1. ordered WS$_{1.5}$Te$_{0.5}$, 2D slab: DFT (r2SCAN) (remark: doubtful) ionization energy 5.01 eV
2. Al$_3$AsSb$_2$ (space group P3m1): DFT (LDA) (remark: doubtful: the gap is so narrow that the bands may be crossed or inverted) computed min. direct gap 0.103 eV
3. Hf$_2$Ag intermetallic (space group I4/mmm): DFT (LDA) density of states within about 0.2 eV of the Fermi energy 0.424 states/eV per atom, average Fermi velocity 4.699 10⁵ m/s
4. Mg2AsBr (space group R3m), pressurized to 4 GPa: GW (G0W0@PBEsol) computed min. direct gap 0.880 eV
5. Ba3SrSi8 (space group R32), -1.6% biaxial strain in the (11-20) plane: DFT-PBEsol computed electronic band gap 0.00 eV
6. lead tin arsenide (PbSnAs$_2$) (space group R3m): TPSS computed min. direct gap 0.404 eV
7. Co4HfTiSi4 (space group Cmmm): PET-OMat-S (machine-learned potential) volume 13.1 Å^3/atom
8. InCr3O4Cl4, sheet, -1.5% biaxial strain in its plane: DFT-PBE (remark: doubtful) electron affinity χ 4.35 eV
9. MgGeO$_2$ (space group P4mm), P = 1 GPa: r2SCAN+rVV10 (remark: doubtful) m$_h$* (harmonic average over directions) 1.061 m_e
10. HfZrGeO$_6$ (space group P3m1): DFT-PBEsol volume 10.2 Å^3/atom
11. anatase HfO$_2$: MACE-MPA-0+D3(BJ) (machine-learned potential) Debye temperature (elastic) 325.8 K [expt.: HfO2 (P21/c): Debye temperature = 484 K (polycrystal, from elastic constants, from sonic-resonance elastic moduli)]
12. Cd$_6$SSe$_2$Te$_3$ (space group C2/m): PET-OMat-S (machine-learned potential) volume 25.8 Å^3/atom
13. ordered Cd$_{0.25}$Zn$_{0.75}$Se$_{0.5}$Te$_{0.5}$ (space group Pm), under biaxial strain of +2.4% in the (001) plane: DFT-PBEsol (remark: doubtful) m$_h$* (harmonic average over directions) 0.452 m_e
14. ordered Ba$_{0.5}$Sr$_{0.5}$HfO$_3$ (space group Amm2): DFT-PBE (remark: doubtful) m$_h$* (harmonic average over directions) 1.271 m_e
15. zirconium germanide (ZrGe) (space group Fm$\bar{3}$m): DFT-PBE computed electronic band gap 0.00 eV [expt.: ZrGe (Pnma): band gap = 0 eV (metallic, no gap)]
16. InAl$_6$PAs$_6$ (space group Imm2): PET-MAD-S 1.6 (machine-learned potential) E$_{form}$ -0.59 eV per atom
17. ordered Mg$_{0.75}$Cd$_{0.25}$F$_2$ (space group Cmmm), +4.5% uniaxial deformation along [100]: vdW-DF electron effective mass 0.58 m_e
18. ordered In$_{0.5}$Ga$_{0.5}$P$_{0.5}$As$_{0.5}$ (space group P3m1), under biaxial strain of +1% in the (0001) plane: DFT-PBE strain-induced change in total energy 1.890 meV atom⁻¹, mean in-plane stress σ$_∥$ (positive = tensile) 1.256 GPa
19. BiInSb2Te6, sheet: DFT-PBEsol (remark: doubtful) ionization energy 4.97 eV
20. rubidium platinum carbide (Rb$_2$PtC$_2$) (space group P$\bar{3}$m1): DFT-PBE (remark: doubtful) ε$_s$ 13.9
21. anatase-type SnO2 (space group I41/amd): CHGNet 0.3.0+D3(BJ) (machine-learned potential) volume 14.0 Å^3/atom [expt.: SnO2 (P42/mnm): volume = 11.91 Å³/atom (diffraction)]
22. Ga2AlN3 (space group P3m1), +2.25% shear strain between [1-100] and [0001]: DFT (LDA) m$_h$* (harmonic average over directions) 0.453 m_e
23. zinc-blende HgTe: DFT-PBE volume 37.0 Å^3/atom [expt.: volume = 33.50 Å³/atom (diffraction)]
24. hafnium vanadium phosphide (HfVP$_2$) (space group Imm2): SCAN net spin moment 0.24 Bohr magnetons per atom
25. PbZn2N2 (space group P-3m1): DFT-PBEsol C44 43.23 GPa, ν$_{VRH}$ 0.318, longitudinal wave velocity of the polycrystalline aggregate 4.663 km/s, polycrystalline shear wave velocity 2.410 km/s, Debye temperature (elastic) 333.8 K
26. ZrGeSi$_2$O$_8$ (space group C2/m), under biaxial strain of +2.4% in the (001) plane: GLLB-SC m$_h$* (harmonic average over directions) 1.901 m_e
27. hcp Hf (space group P6$_3$/mmc), under biaxial strain of -1.5% in the (10$\bar{1}$0) plane: DFT-PBEsol unit cell dimension c 4.915 Å, calculated density 14.03 g cm⁻³, ⟨d$_{NN}$⟩ 3.053 Å, distance from hafnium to the closest atom in its first coordination shell 3.053 Å, longest Hf bond length in the first coordination shell 3.173 Å, out-of-plane strain normal to (10$\bar{1}$0) 1.162 % [expt.: unstrained Hf (hcp, P63/mmc): a = 3.2, c = 5.07 Å (298 K); unstrained Hf (α, P63/mmc): density = 13.1 g/cm³ (300 K)]
28. SnSi$_5$C$_6$ (space group C2), P = 20 GPa: DFT-PBE computed electronic band gap 1.36 eV
29. lead tin oxide (PbSnO$_2$) (space group R3m): HSE06@PBE computed min. direct gap 1.924 eV
30. zinc-blende BeO: hybrid DFT (HSE06) computed electronic band gap 8.66 eV [expt.: BeO (wurtzite, P63mc): band gap = 10.6 eV]
31. ordered Hf$_{0.5}$Zr$_{0.5}$N (space group P$\bar{6}$m2): DFT-PBE volume 11.9 Å^3/atom
32. molybdenum phosphide (MoP) (space group P$\bar{6}$m2), (0001) plane strained biaxially by +2.4%, remaining dimensions unchanged: optB88-vdW density of states within about 0.2 eV of the Fermi energy 0.476 states/eV per atom, average Fermi velocity 5.255 10⁵ m/s, strain-induced change in total energy 23.02 meV atom⁻¹, mean in-plane stress σ$_∥$ (positive = tensile) 9.420 GPa